tetragonal Rb2NaNbOF5 in I4mm, tetragonal, S incorporated on the F sublattice (S_F) (4-fold site), 1-in-20 replacement / HSE06 (remark: doubtful: the average over energy may be far from the value at the Fermi level itself, and can even change the other way) / D(E) averaged from about 0.4 eV below to about 0.4 eV above E_F 0.256 states/eV per atom
monoclinic Sr2SO5 in C2, monoclinic / MS1 / mean atomic volume 15.9 A^3/atom
monoclinic Sc8C2N3 in C2/m, monoclinic / HSE06 / calculated bandgap energy 0.00 eV
trigonal NbW3Se7Te in P3m1, trigonal, neutral W vacancy (V_W) (site 2 of 3), 48-atom supercell / GFN1-xTB (tight binding) / D(E) averaged from about 0.4 eV below to about 0.4 eV above E_F 0.436 states/eV per atom
tetragonal HfTi4MoSi4 in P4/m, tetragonal / PET-OMat-S (machine-learned potential) / ΔH_f -0.72 eV per atom
tetragonal LaTiAlGe2 in I-4m2, tetragonal, neutral Ti vacancy (V_Ti), supercell size: 25 atoms, reference: pure elements / r2SCAN / formation enthalpy 1.17 eV
PdPb2 in I4/mcm, (100) surface, 10.3 Å film / rev-vdW-DF2 / WF 3.99 eV
Cs2NaNbOF5 in I4mm, V substituting for Nb, 1 in 4 / r2SCAN / D(E) averaged from about 0.4 eV below to about 0.4 eV above E_F 0.146 states/eV per atom / largest on-site spin moment 0.837 Bohr magnetons
tetragonal Ba3Ta2O7 in I4/mmm, tetragonal, neutral C in an interstitial position (C_i), 24-atom supercell / PBEsol / D(E) averaged from about 0.4 eV below to about 0.4 eV above E_F 0.218 states/eV per atom
tetragonal Ga2Sn2Bi in I4/mmm, tetragonal / LDA (remark: doubtful: it includes the strain energy of another functional's geometry) / ΔH_f 0.08 eV per atom
rhombohedral SrNi4O8 in R-3m, rhombohedral / LDA / D(E) averaged from about 0.4 eV below to about 0.4 eV above E_F 0.695 states/eV per atom / degree of spin polarisation around E_F 36.18 % / largest on-site spin moment 0.887 Bohr magnetons
monoclinic Cr16CoNi in C2/m, monoclinic / MEAM (force field) / Voigt–Reuss–Hill shear modulus 113.0 GPa / Young's modulus (Voigt–Reuss–Hill average) 282.9 GPa / ω_max(Γ) of the simulation cell 306.7 cm⁻¹ / ΔH_mix relative to Cr8Co (I4/mmm) and Cr8Ni (I4/mmm) -6.417 meV/atom / Poisson's ratio (Voigt–Reuss–Hill average) 0.252 / isotropic aggregate V_P 6.769 km s⁻¹
tetragonal K4OBr2 in I4/mmm, tetragonal / PBEsol / mean atomic volume 30.8 A^3/atom; vs measured: volume = 31.25 Å³/atom (diffraction)
monoclinic LaCu4Si2 in P2/m, monoclinic / PBEsol / D(E) averaged from about 0.4 eV below to about 0.4 eV above E_F 0.339 states/eV per atom
monoclinic Co2Ag3Al3 in Cm, monoclinic, (010) surface, slab thickness = 4.3 Å / HSE06 / calculated bandgap energy 0.00 eV
tetragonal Zn4Cd3InGa4 in I4mm, tetragonal / LDA (remark: doubtful: it includes the strain energy of another functional's geometry) / ΔH_mix relative to ZnInGa (P4/nmm) and ZnCdGa (P4/nmm) 0.485 meV/atom